First-principles data

Within GGA-PBE, Co2ZrSi6 in P-3m1 (+2% biaxial strain in the (11-20) plane, other dimensions held) is found to have a density of electronic states g(E) within roughly 0.2 eV on either side of the Fermi level of 0.314 states/eV per atom, an elastic strain energy of 12.34 meV/atom and an average in-plane stress (tensile positive) of 6.493 GPa.
Hf2ZrSe6 in P-3m1 (-3% biaxial strain in the (0001) plane, other dimensions held) was studied in PBE+D3(BJ), where its nearest-neighbor distance averaged over all atoms equals 2.652 Å, its shortest Se–neighbor distance in the first coordination shell equals 2.647 Å and its d_max from Se to its first coordination shell equals 2.660 Å.
Ta2CN in P-6m2 (+2.4% uniaxial strain along [0001], other dimensions held) was studied in GGA-PBEsol, where its density of electronic states g(E) within roughly 0.2 eV on either side of the Fermi level equals 0.547 states/eV per atom and its ⟨vF⟩ equals 3.744 10⁵ m/s.
Within GGA-PBEsol, FeCo2NiB2 in Cm (+3.6% shear strain between [010] and [100]) is found to have a density of electronic states g(E) within roughly 0.2 eV on either side of the Fermi level of 1.039 states/eV per atom, a spin polarization P close to the Fermi level of -45.15 %, a max. atomic spin moment ms of 1.803 μ_B, an elastic strain energy of 3.799 meV/atom and a shearing stress (τ) of 4.018 GPa.
Cu2MgSiO4 in P-3m1 was studied in rigid-ion Morse (force field) (remark: without LO-TO splitting), where its highest Γ-point phonon frequency equals 1089 1/cm.
Within GFN1-xTB (tight binding), Ga7AlP2As6 in R3 is found to have a K0 of 58 GPa.
GaN in Fmm2 was studied in TASK, where its theoretical minimum direct band gap equals 2.875 eV. When GaN (wurtzite, P63mc) is measured, the band gap is 3.4 eV (optical).
Within GGA-PBE, edgarbaileyite (Hg6Si2O7) is found to have a me* of 0.47 m₀.